Simulation summary

## HfRh3 (space group #221)
DFT-PBE results
DOS near E_F (about ±0.2 eV): 0.924 states/eV per atom
⟨v_F⟩: 4.140 10⁵ m/s
G_H: 115.0 GPa
Hill Young's modulus E_H: 293.4 GPa
c11: 323.4 GPa
c12: 165.6 GPa

## MnFeSb (space group #189), on the lattice of MnFeAs
AM05 results
DOS near E_F (about ±0.2 eV): 0.813 states/eV per atom
spin polarisation in the vicinity of the Fermi level: -78.49 %
maximum local spin moment: 2.737 μ_B

## TaWCo6 (space group P4/mmm), +0.8% biaxial strain in the (001) plane
DFT (LDA) results
DOS near E_F (about ±0.2 eV): 0.986 states/eV per atom

## LaTi3Si4 (space group #6), -2.4% biaxial strain in the (010) plane
DFT (LDA) results
DOS near E_F (about ±0.2 eV): 0.580 states/eV per atom
elastic strain energy: 13.01 meV/atom
average in-plane stress (tensile positive): -5.139 GPa

## CoFe (space group P-6m2)
DFT-PBE results
remark: doubtful: a missing or small moment may come from starting with too little spin, or none
DOS near E_F (about ±0.2 eV): 1.859 states/eV per atom
⟨v_F⟩: 2.439 10⁵ m/s
direction-averaged Drude plasma frequency: 5.975 eV
bare in-plane plasma frequency ω_p,ab: 6.080 eV
bare c-axis plasma frequency ω_p,c: 5.759 eV
bulk resistivity × MFP, directional mean: 4.212 10⁻¹⁶ Ω m²

## CaMnBi2 (space group #129)
DFT-r2SCAN results
remark: not the ground state
DOS near E_F (about ±0.2 eV): 0.573 states/eV per atom
spin polarisation in the vicinity of the Fermi level: -30.00 %
maximum local spin moment: 4.032 μ_B
measured: ordered moment = 3.68 μB (single crystal, for Mn, 50 K, single-crystal neutron diffraction)

## Ni2GeSi (space group P21/m)
optB88-vdW results
DOS near E_F (about ±0.2 eV): 0.314 states/eV per atom

## PtCoOSe (space group R3m)
DFT-PBEsol results
remark: doubtful
DOS near E_F (about ±0.2 eV): 0.415 states/eV per atom